Computed values

Ag2PtMoTe6 in P-3, #147 / r2SCAN+rVV10 / net moment: 0.00 μB/atom
Ca2YP in P3m1, #156 / r2SCAN meta-GGA / volume: 33.8 Å³/atom
ZnGa2SiO6 in Imma, #74 / r2SCAN meta-GGA / energy of formation: -2.26 eV/atom
MnAlSi2 in Cmcm, #63 / r2SCAN meta-GGA / volume: 12.7 Å³/atom
SrLaTi2O5F in Pmc2_1, #26 / r2SCAN meta-GGA / energy of formation: -3.46 eV/atom
NbSbO4 in Pna21 / HSE06 hybrid DFT / volume: 13.7 Å³/atom; vs expt.: volume 13.47 Å³/atom (diffraction)
AlVBO4 in Pnma, #62 / r2SCAN+U / net moment: 0.00 μB/atom
LaSmSiO5 in C2/c, #15 / r2SCAN meta-GGA (remark: 4f levels left out) / calculated band gap: 5.23 eV
CuPt2ScO6 in P-1, #2 / r2SCAN meta-GGA (remark: the magnetic order is undecided) / net moment: 0.10 μB/atom
Sr3Lu2Fe2Nb2As2N6S in I4/mmm, (001) surface / r2SCAN meta-GGA / surface energy: 0.49 J/m2
BaZr3O4N2 in Cm, #8 / r2SCAN meta-GGA / volume: 17.6 Å³/atom
MoSi2 in Fddd, #70 / r2SCAN meta-GGA / density: 6.33 g/cm³ / cohesive energy: 5.37 eV/atom / states at Fermi level: 0.106 per eV per atom; vs expt.: MoSi2 (tetragonal, I4/mmm): density 6.24 g/cm³ (theoretical density)
CoPd2Se2 in Ibam, #72 / r2SCAN meta-GGA / density: 8.91 g/cm³ / energy above competing phases: 62 meV/atom / cohesive energy: 3.85 eV/atom / states at Fermi level: 0.48 per eV per atom
ordered InTe0.5S2.5 in P3m1, #156 / r2SCAN+rVV10 / energy of formation: -0.44 eV/atom
TiReO4 in C2/m, #12 / r2SCAN meta-GGA / density: 7.75 g/cm³ / energy above competing phases: 44 meV/atom / cohesive energy: 6.37 eV/atom
LiGeSe in P-3m1, #164 / r2SCAN+rVV10 / energy of formation: -0.74 eV/atom
(210) Ti2Co3CuAl2 surface in Pn-3m, #224 / r2SCAN meta-GGA / surface energy: 2.59 J/m2
NiPdO3 in R-3, #148, start: r²SCAN / DFT (r2SCAN) / band gap of the r2SCAN run from which G0W0 starts: 1.40 eV
Nd2EuVSe6 in P2_12_12, #18 / r2SCAN meta-GGA (remark: 4f moments left out; the magnetic order is undecided) / net moment: 0.80 μB/atom
Y2CoNi9 in Immm, #71 / r2SCAN meta-GGA / lead of parallel spins over the best other order: 185 meV per magnetic atom
MgIBr in P3m1, #156 / derived from diffusion Monte Carlo on cohesion (with LDA's fixed nodes) and from the RPA on formation and cohesion (on r2SCAN's orbitals) / shortfall of the RPA's cohesive energy: 0.17 eV per atom
Sc2WO6 in P-31m, #162 / r2SCAN meta-GGA / density: 6.05 g/cm³ / energy above competing phases: 113 meV/atom / cohesive energy: 6.76 eV/atom
KP3I4 in P-1, #2 / r2SCAN+rVV10, without spin-orbit coupling, averaged at 300 K, over all directions / mean hole mass: 1.75 mₑ
LiSnPS in Pca2_1, #29 / HSE06 hybrid DFT / calculated least direct gap: 2.70 eV